First-principles data

ilmenite TiFeO3 (space group R-3) by PBE+U => largest spin moment on one atom 3.596 μB; vs expt.: ordered moment = 4 μB (for Fe, approximate, neutron diffraction)
As3 Ga5 N2 (space group #8), V$_{\mathrm{As}}^{×}$ defect (site 1 of 2), 30-atom cell by DFT (r2SCAN) (remark: doubtful: the moment doesn't fit the electron count, so bands are partly filled on this k-mesh) => net spin moment of the cell 0.554 μB, largest spin moment on one atom 0.077 μB
InGa2As2Sb (space group P3m1) by PET-OMAD-S (machine-learned potential) => shear modulus (Hill average) 28.01 GPa, Young's modulus (Hill average) 71.64 GPa, elastic constant C11 95.38 GPa, elastic constant C12 34.46 GPa, elastic constant C13 29.67 GPa, elastic constant C33 107.3 GPa
Al1 Ga1 Sb2 (space group #156), (11$\bar{2}$0) face, 6.6 Å film by DFT (PBEsol) => electron affinity 4.6 eV
Cd2 S2 Se1 Zn1 (space group #156), Au$_{\mathrm{Zn}}$ defect, 1 in 4 by DFT (PBE) (remark: doubtful: the moment doesn't fit the electron count, so bands are partly filled on this k-mesh) => net spin moment of the cell 0.554 μB, largest spin moment on one atom 0.119 μB
ZrGeO$_4$ (zirconium orthogermanate) (space group #88) by DFT (PBE) => volume 11 Å³/atom; vs expt.: volume = 10.41 Å³/atom (diffraction)
Pb2 S1 Se1 (space group #166) by DFT (PBEsol) => energy of formation -0.6 eV/atom
ZrTiO$_4$ (zirconium titanate) (space group #4), (001) face, 10.3 Å film by RPBE => electron affinity 1.3 eV